First-principles data

Within r²SCAN, trigonal Al2NbHf3(11-20) (space group P-3m1, trigonal) (9.5 Å thick layer) is found to have a vacuum work function of 4.38 eV.
Within GGA-PBEsol, tetragonal InNa4Br5 (space group I4/m, tetragonal) is found to have a lowest zone-center optical phonon frequency (negative if imaginary) of 27.17 cm⁻¹.
rhombohedral Ga3Ag3Mg(10-11) (space group R-3m, rhombohedral) (12.6 Å thick layer) was studied in HSE (remark: doubtful: it includes the strain energy of another functional's geometry), where its E_surf equals 0.53 J m⁻².
CoIn2Cu2 (space group Fmmm) was studied in r²SCAN (remark: doubtful), where its volume per atom equals 16.3 Å3/atom.
Experiment gives NbTe2 (C2/m) a band gap of 0 eV (a metal, no gap). Within r²SCAN+D3(BJ)-ATM, monoclinic niobium ditelluride (space group Cm, monoclinic) is found to have a computed band gap E_g of 0.00 eV.
As measured, PbO2 (Pbcn) has a volume of 13.49 Å³/atom (diffraction). Within MACE-MPA-0 (machine-learned potential), alpha-PbO2 (space group Pbcn) is found to have a volume per atom of 14.4 Å3/atom.
Within SCAN0, a neutral Ca-on-Sr antisite in orthorhombic HgCaSrP2 (space group Cmc2_1, orthorhombic) (30 atoms/cell) is found to have a computed maximum gap around the Fermi energy of 1.883 eV and a computed highest occupied to lowest unoccupied eigenvalue gap of 1.883 eV.
Within PET-OMat-S (machine-learned potential), monoclinic La4N2SSe2 (space group C2/m, monoclinic) is found to have a lowest zone-center optical phonon frequency (negative if imaginary) of 70.88 cm⁻¹.
Within HSE, tetragonal AlBN2(1 0 0) (space group P-4m2, tetragonal) (12.6 Å thick layer) is found to have an E_surf of 1.92 J m⁻².
Within r²SCAN, Cd3HgS4 (space group Amm2) is found to have an average distance between Cd and its 4 nearest neighbours of 2.553 angstrom.
A freestanding sheet of monoclinic In2Sb4Te9 (space group Cm, monoclinic) (N = 2 layers) was studied in sX-LDA, where its computed direct gap E_g,dir equals 0.607 eV.
Within TASK, monoclinic Cu2UBa2S5 (space group C2/m, monoclinic) is found to have a maximum site-projected spin moment of 2.162 Bohr magnetons.
A neutral S-on-Se antisite (site 1 of 5) in trigonal Mo2Ta2S3Se5 (space group P3m1, trigonal) (48 atoms/cell) was studied in rVV10, where its density of states within about 0.4 eV of the Fermi energy equals 0.396 states/eV per atom.
Within GGA-PBEsol, the (11-20) surface of Y3Sb2Se (space group P-3m1) (4.2 Å film) is found to have an E_surf of 0.98 J m⁻².
Within HSEsol, a neutral Rh-on-Zn antisite in LaRh2Zn3 (space group P6/mmm) (36-atom cell) is found to have a density of states within about 0.4 eV of the Fermi energy of 0.377 states/eV per atom.
Within r²SCAN+D3(BJ)-ATM, tetragonal AgRh2Sc3(1 1 0) (space group P4/mmm, tetragonal) (4.5 Å thick layer) is found to have a vacuum work function of 3.56 eV.
Within GGA-PBEsol, trigonal CuCoRu (space group P-3m1, trigonal) is found to have an E_f of 0.19 eV atom⁻¹.
Within HSE06+D3(BJ), triclinic NiAl3Te4Br4 (space group P1, triclinic) is found to have a maximum site-projected spin moment of 1.232 Bohr magnetons.
Within HSE06+D3, monoclinic PtSn2Se5S (space group Cm, monoclinic) is found to have an enthalpy of mixing ΔH_mix from the C2/m end members Sn2PtS6 and Sn2PtSe6 of 13.55 meV/atom.
A neutral Hf-on-Ga antisite (next to 8 Ga and 4 Hf) in tetragonal Ga6MoHf (space group P4/mmm, tetragonal) (pure-element reservoirs, 32-atom supercell) was studied in r²SCAN+SOC, where its formation energy equals 1.30 eV.
Within GGA-PBEsol, orthorhombic ZnCd4STe4(1 0 0) (space group Imm2, orthorhombic) (6.7 Å thick layer) (remark: doubtful: the cells may differ in a second way, such as a distortion that only some of them made, so their differences needn't come from the stated change) is found to have an E_surf of 0.32 J m⁻².
A film, in (10-10) orientation, of Sn4AuCo (around 8 Å thick, {211} surface in the parent cubic setting, substitutional Bi on the outermost Sn sites) was studied in optB86b-vdW, where its computed band gap E_g equals 0.00 eV.
Experimentally, AgAlSe2 (I-42d) has a volume of 23.83 Å³/atom (diffraction). AgAlSe2 (space group P42/m) was studied in r²SCAN, where its volume per atom equals 30.0 Å3/atom.
Co substituting for Ni (next to 9 Ni and 3 Sn) in rhombohedral SnNi5 (space group R32, rhombohedral) (1/20 substitution) was studied in r²SCAN (remark: doubtful: it includes the strain energy of another functional's geometry), where its substitution energy E_sub equals 0.36 eV.
Within GGA-PBEsol, orthorhombic Ru2BaO6 (space group Pbam, orthorhombic) is found to have an E_f of -1.49 eV atom⁻¹.
As substituting for P (next to 4 Al) in trigonal Al5GaN4P2 (space group P3m1, trigonal) (1/8 substitution) was studied in r²SCAN0, where its computed maximum gap around the Fermi energy equals 0.735 eV and its computed highest occupied to lowest unoccupied eigenvalue gap equals 0.735 eV.
Within PBEsol+SOC, a freestanding sheet of monoclinic Mn2TaS6 (space group C2/m, monoclinic) (number of layers: 1) is found to have a density of states within about 0.2 eV of the Fermi energy of 0.394 states/eV per atom, a maximum site-projected spin moment of 2.585 Bohr magnetons and a magnitude of the largest atomic orbital magnetic moment of 0.007 Bohr magnetons.
Within r²SCAN, Ag substituting for Mg in Mg4YPt2 (space group P42/mnm) (1 in 32) is found to have a density of states within about 0.4 eV of the Fermi energy of 0.484 states/eV per atom.
O substituting for N (next to 3 Mo and 3 W) in hexagonal MoW2TaN4 (space group P-6m2, hexagonal) (1/16 substitution) was studied in GGA-PBEsol, where its density of states within about 0.4 eV of the Fermi energy equals 0.341 states/eV per atom.
A neutral Sr vacancy in SrIrNiZn (space group R3m) (32-atom cell, from the pure elements) was studied in GGA-PBEsol, where its formation energy equals 2.99 eV.
Mg substituting for Cu in Na5CuO2S (space group P4/mmm) (1 in 4) was studied in DD-r²SCANH, where its computed maximum gap around the Fermi energy equals 2.048 eV, its computed highest occupied to lowest unoccupied eigenvalue gap equals 1.389 eV, its total magnetic moment per cell equals 1 Bohr magnetons and its maximum site-projected spin moment equals 0.061 Bohr magnetons.
Within r²SCAN, Hf3Pd4 (space group R-3) is found to have a unit-cell edge length a of 12.41 angstrom and a c lattice constant of 5.548 angstrom.